Computed values

Formula, Space group, System, Method, Remark, Result, lab value
NbMo3S4Se4, "Pm, #6", -, r2SCAN+D3(BJ), -, electronic density of states near the Fermi level (within about 0.4 eV) 0.290 states/eV per atom, -
SnGe3Se8, "P-4, #81", "bismuth incorporated on the germanium sublattice (BiGe) (site 1 of 2), 1/6 substitution", HSEsol, "doubtful: a missing or small moment may come from starting with too little spin, or none", calculated widest band gap in the vicinity of the Fermi level 0.367 eV; calculated energy gap between occupied and unoccupied states 0.000 eV; total spin moment per cell 0.000 Bohr magnetons; largest atomic spin magnetic moment 0.000 Bohr magnetons, -
alpha-Ta(110), -, 7.0 Å slab, BLYP, -, WF 4.35 eV, "work function 4.75 eV (single crystal, (110) face, thermionic emission)"
wurtzite MgSe(10-10), -, 7.3 Å slab, LDA, doubtful: it includes the strain energy of another functional's geometry, surface energy σ 0.55 J/m2, -
Cs2PbO3, "Cmcm, #63", "nitrogen incorporated on the oxygen sublattice (NO) (3-fold site), x_N = 5.56%", PBEsol, -, lattice parameter a 11.26 Å; b-axis lattice constant 7.802 Å; cell length c 6.076 Å; average nearest-neighbor distance at the doped site 2.130 Å; ΔV/V (per-atom volumes) 0.462 %, -
HfZrTi2O8, Pm, "P substituting for O (site 3 of 8), 1 in 16", PBE, -, total spin moment per cell 1.001 Bohr magnetons; largest atomic spin magnetic moment 0.349 Bohr magnetons, -
WSnTeSe3, C2/m, -, LDA, doubtful: it includes the strain energy of another functional's geometry, ΔEf -0.20 eV/atom, -
zinc-blende CdTe, F-43m, "Hg substituting for Cd, 1 in 16", rev-vdW-DF2, -, calculated widest band gap in the vicinity of the Fermi level 0.441 eV; calculated energy gap between occupied and unoccupied states 0.441 eV, undoped CdTe (F-43m): band gap 1.44 eV
Sn2Ge4Se3Te3(010), "Cm, #8", 18.8 Å slab, HSE06@PBE, -, calculated band gap 0.57 eV, -
ZrSSe, "P3m1, #156", "atomically thin sheet, layer count 3", rev-vdW-DF2, -, cleavage energy Ecl 0.34 J/m2, -
rock-salt KCl, Fm-3m, "(110) surface, 6.6 Å film", LDA, -, surface energy σ 0.40 J/m2, KCl (Fm-3m): surface energy 0.11 J/m² (298 K)
YNi2B2C(100), "I4/mmm, #139", 7.1 Å slab, PBE, -, surface energy σ 2.14 J/m2, -